Simulation summary

r²SCAN run on Ir₃Ni (Pmmm) finished: elastic stiffness C44 = 202 GPa, elastic stiffness C55 = 124 GPa, elastic stiffness C66 = 252 GPa
r²SCAN+rVV10 run on Ag₂BaSe₄Si (I222) finished: elastic stiffness C11 = 98.9 GPa, elastic stiffness C12 = 46.6 GPa, elastic stiffness C13 = 33.5 GPa, elastic stiffness C22 = 53.3 GPa, elastic stiffness C23 = 26.1 GPa, elastic stiffness C33 = 52.3 GPa
r²SCAN run on Ba₂O₆TiY (Fm3̄m) finished: elastic stiffness C11 = 265 GPa, elastic stiffness C12 = 75.4 GPa, elastic stiffness C44 = 59.3 GPa
r²SCAN run on Ru2O5 (C2/c) finished: elastic stiffness C44 = 172 GPa, elastic stiffness C55 = 69.3 GPa, elastic stiffness C66 = 92.4 GPa, elastic stiffness C15 = 28.3 GPa, elastic stiffness C25 = -20.1 GPa, elastic stiffness C35 = -16.4 GPa
r²SCAN run on CuMgP₂Y (P3m1) finished: elastic stiffness C11 = 177 GPa, elastic stiffness C12 = 47.9 GPa, elastic stiffness C13 = 47.4 GPa, elastic stiffness C33 = 86.9 GPa, elastic stiffness C44 = 48.7 GPa, elastic stiffness C14 = 5.7 GPa
r²SCAN run on Ca3Mg2In4 (C2/m) finished: elastic stiffness C44 = 26.4 GPa, elastic stiffness C55 = 25.1 GPa, elastic stiffness C66 = 36.4 GPa, elastic stiffness C15 = -9.6 GPa, elastic stiffness C25 = -2.0 GPa, elastic stiffness C35 = -8.6 GPa
r²SCAN run on Y3Mg3Ir2Pt (P-62m) finished: elastic stiffness C11 = 138 GPa, elastic stiffness C12 = 68.7 GPa, elastic stiffness C13 = 81.2 GPa, elastic stiffness C33 = 130 GPa, elastic stiffness C44 = 45.9 GPa
r²SCAN+U+rVV10 run on Co₂MgMn₄O₁₂ (C2) (remark: elastically unstable) finished: elastic stiffness C11 = 355 GPa, elastic stiffness C12 = 75.8 GPa, elastic stiffness C13 = 29.7 GPa, elastic stiffness C22 = 349 GPa, elastic stiffness C23 = 18.9 GPa, elastic stiffness C33 = 79.9 GPa
r²SCAN run on alpha-lithium nitride finished: elastic stiffness C11 = 133 GPa, elastic stiffness C12 = 30.8 GPa, elastic stiffness C13 = 6.8 GPa, elastic stiffness C33 = 152 GPa, elastic stiffness C44 = 18.2 GPa; vs observed: C11 114 GPa (acoustic slopes of measured phonon dispersion curves), C12 38 GPa (acoustic slopes of measured phonon dispersion curves), C33 118 GPa (acoustic slopes of measured phonon dispersion curves), C44 17 GPa (acoustic slopes of measured phonon dispersion curves)
r²SCAN+rVV10 run on C₁₀H₁₀Cl₆N₂O₂U (P1̄) finished: elastic stiffness C11 = 21.3 GPa, elastic stiffness C12 = 9.5 GPa, elastic stiffness C13 = 10.6 GPa, elastic stiffness C22 = 24.2 GPa, elastic stiffness C23 = 14.7 GPa, elastic stiffness C33 = 17.7 GPa
r²SCAN run on CoNi₂ (C2/c) finished: elastic stiffness C11 = 410 GPa, elastic stiffness C12 = 161 GPa, elastic stiffness C13 = 110 GPa, elastic stiffness C22 = 362 GPa, elastic stiffness C23 = 125 GPa, elastic stiffness C33 = 426 GPa
r²SCAN run on C₂Nb₃Sn (P6₃/mmc) finished: elastic stiffness C11 = 330 GPa, elastic stiffness C12 = 106 GPa, elastic stiffness C13 = 147 GPa, elastic stiffness C33 = 329 GPa, elastic stiffness C44 = 96.2 GPa
r²SCAN+rVV10 run on C₁₃H₁₄N₂O₄ (P2₁) finished: elastic stiffness C46 = 3.6 GPa
r²SCAN run on Au₆PdTi (C2/m) finished: elastic stiffness C11 = 212 GPa, elastic stiffness C12 = 151 GPa, elastic stiffness C13 = 123 GPa, elastic stiffness C22 = 190 GPa, elastic stiffness C23 = 136 GPa, elastic stiffness C33 = 217 GPa
r²SCAN run on FeGaGe (Fddd) finished: elastic stiffness C11 = 175 GPa, elastic stiffness C12 = 76.4 GPa, elastic stiffness C13 = 50.2 GPa, elastic stiffness C22 = 199 GPa, elastic stiffness C23 = 45.0 GPa, elastic stiffness C33 = 242 GPa
r²SCAN run on pyrochlore ytterbium stannate finished: elastic stiffness C11 = 341 GPa, elastic stiffness C12 = 108 GPa, elastic stiffness C44 = 95.0 GPa
r²SCAN run on CrPt₈ (I4/mmm) finished: elastic stiffness C11 = 358 GPa, elastic stiffness C12 = 197 GPa, elastic stiffness C13 = 220 GPa, elastic stiffness C33 = 333 GPa, elastic stiffness C44 = 87.1 GPa, elastic stiffness C66 = 61.3 GPa
r²SCAN+rVV10 run on C₁₄H₈Ag₂N₈ (P1̄) finished: elastic stiffness C11 = 24.3 GPa, elastic stiffness C12 = 11.9 GPa, elastic stiffness C13 = 20.4 GPa, elastic stiffness C22 = 21.7 GPa, elastic stiffness C23 = 36.9 GPa, elastic stiffness C33 = 105 GPa
r²SCAN run on B₂Ba₃Pt₇ (R3̄m) finished: elastic stiffness C11 = 210 GPa, elastic stiffness C12 = 86.5 GPa, elastic stiffness C13 = 81.7 GPa, elastic stiffness C33 = 190 GPa, elastic stiffness C44 = 36.5 GPa, elastic stiffness C14 = 5.3 GPa
r²SCAN run on IrLaNiY (Amm2) finished: elastic stiffness C11 = 115 GPa, elastic stiffness C12 = 76.7 GPa, elastic stiffness C13 = 77.8 GPa, elastic stiffness C22 = 110 GPa, elastic stiffness C23 = 54.0 GPa, elastic stiffness C33 = 114 GPa
r²SCAN run on NaCu3V4O12 (Im-3) finished: elastic stiffness C11 = 448 GPa, elastic stiffness C12 = 133 GPa, elastic stiffness C44 = 109 GPa
r²SCAN+U run on Ag2NiF5 (Pbam) finished: elastic stiffness C44 = 14.8 GPa, elastic stiffness C55 = 15.3 GPa, elastic stiffness C66 = 21.4 GPa
r²SCAN run on Rh2CuGa (Fm-3m) finished: elastic stiffness C11 = 281 GPa, elastic stiffness C12 = 184 GPa, elastic stiffness C44 = 121 GPa
r²SCAN run on Co₂Sb₂ScTi (Pmn2₁) finished: elastic stiffness C44 = 51.2 GPa, elastic stiffness C55 = 54.9 GPa, elastic stiffness C66 = 81.6 GPa
r²SCAN+rVV10 run on C₂₀H₂₄CuN₁₈O₈ (P1̄) finished: elastic stiffness C45 = -1.1 GPa, elastic stiffness C46 = 1.2 GPa, elastic stiffness C56 = 1.5 GPa
r²SCAN run on In₃MgSr₄ (R3̄m) finished: elastic stiffness C11 = 61.4 GPa, elastic stiffness C12 = 15.5 GPa, elastic stiffness C13 = 7.8 GPa, elastic stiffness C33 = 69.2 GPa, elastic stiffness C44 = 16.0 GPa, elastic stiffness C14 = -9.8 GPa
r²SCAN+rVV10 run on C₁₈H₂₂Br₄Hg₂S₂ (P1̄) finished: elastic stiffness C24 = 0.2 GPa, elastic stiffness C25 = -0.4 GPa, elastic stiffness C26 = -0.5 GPa, elastic stiffness C34 = 2.8 GPa, elastic stiffness C35 = 3.3 GPa, elastic stiffness C36 = 1.1 GPa
r²SCAN+rVV10 run on Bi₁₄Br₁₆Pd (P1̄) finished: elastic stiffness C24 = 2.2 GPa, elastic stiffness C25 = -2.0 GPa, elastic stiffness C26 = 0.1 GPa, elastic stiffness C34 = 1.5 GPa, elastic stiffness C35 = 0.7 GPa, elastic stiffness C36 = 2.1 GPa
r²SCAN+rVV10 run on Cs₂LiS₄V (Fddd) finished: elastic stiffness C44 = 5.1 GPa, elastic stiffness C55 = 4.3 GPa, elastic stiffness C66 = 12.3 GPa
r²SCAN run on Sc2CoSn6 (Cmmm) finished: elastic stiffness C11 = 144 GPa, elastic stiffness C12 = 35.1 GPa, elastic stiffness C13 = 68.0 GPa, elastic stiffness C22 = 120 GPa, elastic stiffness C23 = 40.7 GPa, elastic stiffness C33 = 128 GPa
r²SCAN+rVV10 run on IrF₅ (iridium pentafluoride) (C2/c) finished: elastic stiffness C11 = 43.6 GPa, elastic stiffness C12 = 11.8 GPa, elastic stiffness C13 = 20.9 GPa, elastic stiffness C22 = 39.0 GPa, elastic stiffness C23 = 13.4 GPa, elastic stiffness C33 = 117 GPa
r²SCAN run on GaPdRhTi (F4̄3m) (remark: elastically unstable) finished: elastic stiffness C11 = 166 GPa, elastic stiffness C12 = 206 GPa, elastic stiffness C44 = 77.4 GPa